DFT results

Li2ZrN2 (P-3m1) by r2SCAN => atomic volume 10.1 Å³ per atom
orthorhombic Al₂La₂BaSi₂ (Imm2, No. 44) by r2SCAN => atomic volume 27.5 Å³ per atom
rhombohedral Gd₃O₄Br (R3̄m, No. 166) by BEEF-vdW => atomic volume 17.9 Å³ per atom
tetragonal Pd₂YSi₂ (I4/mmm, No. 139) by r2SCAN => atomic volume 17.0 Å³ per atom
orthorhombic Ba₂Ge₂H (Pmmn, No. 59) by r2SCAN+rVV10 => atomic volume 27.5 Å³ per atom
orthorhombic AlLiSiO₄ (Imma, No. 74) by r2SCAN => atomic volume 8.6 Å³ per atom; vs expt.: AlLiSiO4 (Pna21): volume 11.54 Å³/atom (diffraction)
monoclinic HfCu₂GeS₄ (Cm, No. 8) by r2SCAN => atomic volume 18.4 Å³ per atom
hexagonal Pt₃LiB (P6̄2m, No. 189) by r2SCAN => atomic volume 14.5 Å³ per atom; vs expt.: volume 13.63 Å³/atom (diffraction)
hexagonal Ru₂La₃Ca (P6/mmm, No. 191) by r2SCAN => atomic volume 29.7 Å³ per atom
gamma0-MgLi₂SiO₄ by r2SCAN => atomic volume 10.4 Å³ per atom; vs expt.: volume 10.51 Å³/atom (diffraction)
orthorhombic Rh₃LaSi₂ (Imma, No. 74) by r2SCAN+rVV10 => atomic volume 16.3 Å³ per atom
rhombohedral RhBa₄Li₃P₂ (R3m, No. 160) by r2SCAN => atomic volume 29.9 Å³ per atom
TiNbB2S2 (P3m1) by r2SCAN => atomic volume 13.9 Å³ per atom
orthorhombic Ti₄YCaSi₂ (Amm2, No. 38) by r2SCAN => atomic volume 20.2 Å³ per atom
tetragonal Sc₂Ba₃Na₂O₅Se₂ (I4/mmm, No. 139) by r2SCAN => atomic volume 19.1 Å³ per atom
monoclinic Cs₆LaScAs₄O₁₆ (P2/m, No. 10) by r2SCAN => atomic volume 19.1 Å³ per atom
orthorhombic Cu₈SrCs (Cmcm, No. 63) by PBE => atomic volume 20.2 Å³ per atom
monoclinic GaInO₂Cl₂ (P2/c, No. 13) by r2SCAN+rVV10 => atomic volume 17.6 Å³ per atom
rhombohedral Ir₃Te₂Se₆ (R3̄, No. 148) by r2SCAN => atomic volume 21.6 Å³ per atom
trigonal Ni₇Sb₂As₆ (P3̄m1, No. 164) by r2SCAN => atomic volume 15.6 Å³ per atom
BaSi2 (P6/mmm) by r2SCAN+rVV10 => atomic volume 24.8 Å³ per atom; vs expt.: volume 26.87 Å³/atom (diffraction)
tetragonal Ce₂N₂BrCl (P4mm, No. 99) by r2SCAN => atomic volume 19.8 Å³ per atom
ScZrS3 (P3m1) by r2SCAN => atomic volume 21.7 Å³ per atom
monoclinic wolframite NbScO₄ by r2SCAN => atomic volume 11.6 Å³ per atom